Simulation summary

Formula & Symmetry & Functional & Remark & Result & lab value \\
\hline
B11 TiAu & P4/nmm & r2SCAN & - & atomic volume 16.8 Å³/atom & TiAu (Pm-3m): volume 17.23 Å³/atom (diffraction) \\
AuCrGeS$_4$ & P2/m & r2SCAN & - & effective hole mass m$_h$* along the direction of largest mass 5.76 mₑ; energy separation to the next band at the valence band maximum 0.37 eV; minimum energy separation to the next conduction band for states near the CBM 0.39 eV; minimum splitting between the top two valence bands near the VBM 0.29 eV & - \\
Zn$_5$Ga & Cmmm & r2SCAN & - & magnetic moment per atom 0.00 μB per atom & - \\
cesium tin fluoride (CsSnF$_3$) & R3m & at 0 K, r2SCAN & - & largest linear electro-optic coefficient at constant strain 5.30 pm/V; largest n³r at constant strain 23.3 pm/V; clamped (n³r/ε)_max with ε along the field 1.95 pm/V & - \\
ScP$_3$O$_8$F$_2$ & C2 & r2SCAN, of the electrons alone, at long wavelengths & - & n 1.416; optical birefringence 0.039 & - \\
ScCuZnAl & F$\bar{4}$3m & r2SCAN & - & atomic volume 15.2 Å³/atom & - \\
ThHg2 & P63/mmc & isotropic Eliashberg theory in PBEsol & - & superconducting T$_c$ within the isotropic approximation to Eliashberg theory 0.0 K & - \\
LiZrCu$_4$ & F$\bar{4}$3m & r2SCAN & - & magnetic moment per atom 0.00 μB per atom & - \\
tribasic sodium phosphate (Na$_3$PO$_4$) & Pmn2$_1$ & r2SCAN+rVV10 & - & frequency of the lowest Γ-point optical mode 77 cm⁻¹; highest phonon frequency at Γ with the non-analytical term correction 1098 cm⁻¹ & - \\
Li$_2$Pd$_2$O$_3$ & Immm & r2SCAN & - & magnetic moment per atom 0.00 μB per atom & - \\
Sr$_2$HgWO$_6$ & C2/m & r2SCAN & - & magnetic moment per atom 0.00 μB per atom & - \\
TlCaF$_3$ & Imma & r2SCAN+rVV10 & - & magnetic moment per atom 0.00 μB per atom & - \\
caesium telluride (Cs$_2$Te) & Pnma & HSE06+D3 & - & atomic volume 45.8 Å³/atom & - \\
Li$_3$ClF$_6$ & Cmmm & HSE06 & - & E$_{form}$ -1.90 eV/atom & - \\
CsGaF$_4$ & P4/mmm & r2SCAN & without LO-TO splitting & highest-frequency Γ mode without LO–TO splitting 573 cm⁻¹ & - \\
BeSnF4 & P21 & r2SCAN & - & ΔE vs. competing phases 7 meV atom⁻¹ & - \\
Cu$_2$Ga$_2$Se$_3$S & C2 & HSE06 & - & atomic volume 21.3 Å³/atom & - \\
CuAl2-type Zr$_2$Ni & - & r2SCAN & - & mean absorption cross section per unit volume of a small sphere in water at wavelengths from 700 to 1350 nm 3.7 μm² per μm³; mean absorption cross section per unit volume of a small sphere in water at wavelengths from 400 to 700 nm 15.2 μm² per μm³ & - \\
LiPd$_2$In & I4/mmm & r2SCAN & - & magnetic moment per atom 0.00 μB per atom & - \\
europium trichloride (EuCl$_3$) & P6$_3$/m & r2SCAN+rVV10 & - & atomic volume 24.6 Å³/atom & - \\
Li$_2$CdF$_4$ & Cmmm & r2SCAN & - & calculated direct band gap 5.10 eV & - \\
K2AlF5 & P4/mmm & HSE06 & - & calculated band gap 8.78 eV & - \\
TbOCl & R-3m & r2SCAN+rVV10 & - & phonon mean-free-path at a normalised accumulated thermal conductivity of 0.5 at 300 K (Peierls–Boltzmann equation, r²SCAN) 48.6 nm; Tr(κ$_L$)/3 of the isotopically pure material at 300 K (BTE, r2SCAN functional) 13.85 W m-1 K-1; fractional four-phonon contribution to the inverse lifetime of heat-carrying phonons at 300 K from Boltzmann transport theory at the r2SCAN level 4 %; largest principal value of the lattice thermal conductivity tensor at 300 K from r²SCAN with van der Waals interactions 19.7 W m-1 K-1 & - \\
bismuth(III) arsenate (BiAsO$_4$) & I4$_1$/a & the Bethe-Salpeter equation (on r2SCAN's bands) & - & E$_b$^BSE (lowest singlet exciton) 0.318 eV & - \\